{"compound": "AgIn5Te8", "space_group": "P-42m", "measured": "thermal conductivity = 1.08 W/(m K) (polycrystal, 295 K, laser flash)", "method": "Boltzmann equation in r²SCAN", "share of the lattice thermal conductivity that is tunnelling between modes at 300 K by the Boltzmann equation in r2SCAN [%]": 4.21, "ratio of the best direction's lattice thermal conductivity to the worst's at 300 K by the Boltzmann equation in r2SCAN": 1.91, "lattice thermal conductivity in its worst direction at 300 K by the Boltzmann equation in r2SCAN [W/(m K)]": 1.20, "mean width of the phonons, as a share of their frequency, at 300 K by the Boltzmann equation in r2SCAN [%]": 1.60, "mean lattice thermal conductivity in r2SCAN at 300 K [W/(m K)]": 1.92}
{"compound": "(211) Co3InN surface", "space_group": "Pm-3m, No. 221", "method": "r²SCAN", "surface energy [J/m2]": 1.64}
{"compound": "Ag2HgGeSe3S", "space_group": "P1, No. 1", "method": "r²SCANh", "electronic permittivity": 7.76, "lowest optical vibration at Γ [cm⁻¹]": 23, "highest vibration at Γ, with the longitudinal shift [cm⁻¹]": 380}
{"compound": "Y3GaO6", "space_group": "Cmc21", "method": "Boltzmann equation in r²SCAN", "share of the lattice thermal conductivity that is tunnelling between modes at 300 K by the Boltzmann equation in r2SCAN [%]": 8.00, "ratio of the best direction's lattice thermal conductivity to the worst's at 300 K by the Boltzmann equation in r2SCAN": 1.66, "lattice thermal conductivity in its worst direction at 300 K by the Boltzmann equation in r2SCAN [W/(m K)]": 4.37, "mean width of the phonons, as a share of their frequency, in r2SCAN at 300 K [%]": 1.8, "mean lattice thermal conductivity at 300 K by the Boltzmann equation in r2SCAN [W/(m K)]": 5.73}
{"compound": "alpha-BaZn2As2", "space_group": "Pnma, No. 62", "method": "AMSET without the carriers' screening of phonons (r²SCAN's bands fitted to HSE06's, with spin-orbit coupling)", "mobility of electrons at 600 K by AMSET [cm²/(V s)]": 47, "peak power factor with electrons at 600 K by AMSET [μW/(cm K²)]": 10.5, "Seebeck coefficient with 10¹⁹ electrons per cm³ at 600 K by AMSET [μV/K]": -296, "peak figure of merit with electrons at 600 K for an assumed lattice": 0.44, "mobility of electrons at 600 K by AMSET along the second-best axis [cm²/(V s)]": 22, "rate at which polar phonons scatter electrons in the pure crystal at 600 K [per ps]": 105.0}
{"compound": "(101) SrMgZnSn2 surface", "space_group": "P4/nmm, No. 129", "method": "r²SCAN", "surface energy [J/m2]": 0.65}
{"compound": "CoP2", "space_group": "P21/c, No. 14", "method": "r²SCAN", "lattice thermal conductivity in its best direction at 300 K by the Boltzmann equation in r2SCAN [W/(m K)]": 64.72}
{"compound": "RbBi4Se7", "space_group": "C2/m, No. 12", "method": "r²SCAN+rVV10", "magnetic moment [μB/atom]": 0.00}
{"compound": "CoSb2O6", "space_group": "P42/mnm, No. 136", "measured": "ordered moment = 3.3 μB (powder, for Co, neutron diffraction)", "method": "r²SCAN", "largest atomic moment [μB]": 2.56, "magnetisation [T]": 0.00, "lead of parallel spins over the best other order [meV per magnetic atom]": -6}
{"compound": "(001) Mg2Pd5Al surface", "space_group": "Pbam, No. 55", "method": "r²SCAN", "surface energy [J/m2]": 1.57}
{"compound": "AgAlSnS4", "space_group": "Imma, No. 74", "method": "r²SCAN+rVV10", "formation energy [eV/atom]": -0.73}
{"compound": "BaHg", "space_group": "Pm-3m, No. 221", "method": "r²SCAN", "formation energy [eV/atom]": -0.59}
{"compound": "Zr3SnO8", "space_group": "P-43m", "method": "HSE", "volume [Å³/atom]": 11.1}
{"compound": "aragonite-type PbCO3", "measured": "band gap = 4.4 eV", "method": "HSE06+D3", "theoretical band gap [eV]": 4.69}
{"compound": "Nd4SbTe3", "space_group": "I4/mmm, No. 139", "method": "phonons alone in r²SCAN, at 300 K", "mean free path of electrons at 300 K in r2SCAN [nm]": 5.9}
{"compound": "Sr2NiTaO6", "space_group": "I4/m, No. 87", "method": "Meep, on r²SCAN", "wire-grid extinction ratio at 365 nm [dB]": 5.5, "wire-grid transmittance at 365 nm [%]": 81}
{"compound": "Cs2HgGeTe4", "space_group": "I-42m", "method": "r²SCAN+rVV10", "static dielectric constant": 10.1}
{"compound": "SrCu4Sn2", "space_group": "I4/mcm", "method": "r²SCAN", "shear modulus [GPa]": 36, "Young's modulus [GPa]": 95}
{"compound": "SrCaCd4", "space_group": "P6/mmm", "method": "r²SCAN", "coherence length without defects in r2SCAN [nm]": 1689, "London penetration depth without defects in r2SCAN [nm]": 52, "product of λ and the phonons' mean square energy [meV²]": 44.3, "logarithmic mean energy of the phonons that couple in r2SCAN [meV]": 7.2}
{"compound": "(110) BaLaMgRuO6 surface", "space_group": "F-43m, No. 216", "method": "r²SCAN", "ionization potential [eV]": 5.63}
{"compound": "SnSe", "space_group": "Pnma, No. 62", "method": "AMSET without the carriers' screening of phonons (r²SCAN's bands fitted to HSE06's, with spin-orbit coupling)", "mobility of electrons at 600 K by AMSET [cm²/(V s)]": 136, "Seebeck coefficient with 10¹⁹ electrons per cm³ at 600 K by AMSET [μV/K]": -281, "mobility of electrons at 600 K by AMSET along the second-best axis [cm²/(V s)]": 123, "rate at which polar phonons scatter electrons in the pure crystal at 600 K [per ps]": 67.0, "share of polar phonons in the pure crystal's scattering of electrons at 600 K [%]": 90, "conductivity with 10¹⁹ electrons per cm³ at 600 K by AMSET [S/cm]": 194}
{"compound": "V3Re", "space_group": "Fm-3m", "method": "r²SCAN, with independent particles", "film's extinction coefficient k at 248 nm": 3.82, "film's refractive index n at 248 nm": 1.95}
{"compound": "Gd2GeO5", "space_group": "P21/c", "method": "r²SCAN", "free path beyond which half of the heat is carried at 300 K by the Boltzmann equation in r2SCAN [nm]": 15.4, "share of the heat-carrying phonons' scattering that is by four-phonon collisions at 300 K by the Boltzmann equation in r2SCAN [%]": 11.0}
{"compound": "TaIr4Al3", "space_group": "P4/mmm", "method": "r²SCAN, from the Fermi surface", "mean plasma frequency [eV]": 4.83}